First-principles data

compound & symmetry & case & method & remark & result & observed \\
\hline
ScInO3 & R3c & (11-20) facet, 8.1 Å thick layer & DFT-r2SCAN & - & EA 4.28 eV & - \\
In & I4/mmm & (001) facet, 11.4 Å thick layer & PW91 & - & work function φ 3.91 eV & In (I4/mmm): work function 4.12 eV \\
Mn3Ir & P63/mmc & molybdenum replacing manganese, 8.33% Mo doping & DFT-PBE & doubtful & a-axis lattice constant 5.213 Å; c lattice constant 4.111 Å; average nearest-neighbor distance at the 12-coordinate dopant site 2.602 Å; relative change in mean atomic volume 3.518 % & - \\
Ge2STe & Cm & (010) surface, 9.9 Å film & DFT-PBEsol & - & specific surface energy 0.37 J m-2 & - \\